DFT results

compound; symmetry; system; functional; remark; EA [eV]; observed
WSSe; P3m1, trigonal; two-dimensional structure, 2 layers; DFT (PBE); -; 3.32; -
aluminum nitride (AlN); -; two-dimensional structure; optB88-vdW; -; 2.40; -
In3AlGa2S3Se3; -; two-dimensional structure; DFT (PBEsol); doubtful; 3.80; -
rocksalt NaBr; -; (110) surface plane, 6.4 Å film; HSE06 hybrid DFT; -; 2.13; NaBr (Fm-3m): electron affinity 0.4 eV (experimental parameter quoted from the review by Poole et al.)
2H-SiC; -; (10-10) surface plane, 8.0 Å film, hydrogen-capped; HSE06@PBE; -; 1.62; -
lead mercury selenide (PbHgSe2); R3m, rhombohedral; two-dimensional structure, 1 layer; r2SCAN+D3(BJ); doubtful; 5.37; -
hafnium vanadium oxide (HfVO4); P2_1, monoclinic; (100) surface plane, 4.8 Å film; r2SCAN meta-GGA; -; 4.93; -
WMoSTe3; C2/m, monoclinic; two-dimensional structure, 2 layers; r2SCAN meta-GGA; -; 4.19; -
BiSb5Te9; Cm, monoclinic; two-dimensional structure, 2 layers; rev-vdW-DF2; -; 4.62; -
Mo3S4Se2; Cm, monoclinic; two-dimensional structure, 2 layers; DFT-LDA; doubtful; 4.40; -
zincblende GaN; F-43m, cubic; (110) surface plane, 6.4 Å film; DFT (PBE); -; 4.25; GaN (P63mc): electron affinity 4.1 eV (n-type)
B1 NaI; -; (110) surface plane, 11.3 Å film; DFT (PBE); -; 2.47; NaI (Fm-3m): electron affinity 1.5 eV
lithium chloride (LiCl); -; thin film exposing the (110) face, about 7 Å thick, with Ag for the outermost Li; DFT (PBE); -; 4.02; -
Bi3SbTe6; Cm, monoclinic; two-dimensional structure, 2 layers; PBE+D3(BJ); doubtful; 4.42; -
thortveitite-type Mg2As2O7; C2/m, monoclinic; (110) surface plane, 10.2 Å film; HSE06@PBE; -; 3.65; -
Ge5Si; P3m1, trigonal; (11-20) surface plane, 4.0 Å film, hydrogen-capped; RPBE; -; 2.96; -
ordered Cd0.5Zn0.5Se; P3m1, trigonal; (11-20) surface plane, 6.2 Å film; DFT (PBEsol); -; 3.91; -
Na2HgO2; I4/mmm; (110) surface, 7.4 Å film; DFT (PBE); -; 2.82; -
ordered GaAs0.8Sb0.2; R3m, rhombohedral; (11-20) surface plane, 8.3 Å film; DFT (PBEsol); -; 3.82; -
stishovite (SiO2); P4_2/mnm, tetragonal; (001) surface plane, 5.3 Å film; PBE+D3(BJ); -; 3.60; SiO2 (amorphous): electron affinity 0.9 eV (300 K, approximate)
lanthanum yttrium oxide (La3YO6); P3m1, trigonal; (11-20) surface plane, 7.7 Å film; r2SCANh; -; 0.76; -
AgGaSSe; Cc; (010) surface, 8.2 Å film; r2SCAN+rVV10; -; 4.09; -
MgSb2O6; P42/mnm; (100) surface, 9.4 Å film; DFT (PBEsol); -; 6.43; -
sodium tin nitride (NaSnN); P6_3mc, hexagonal; (11-20) surface plane, 6.6 Å film; HSE06@PBE; -; 2.53; -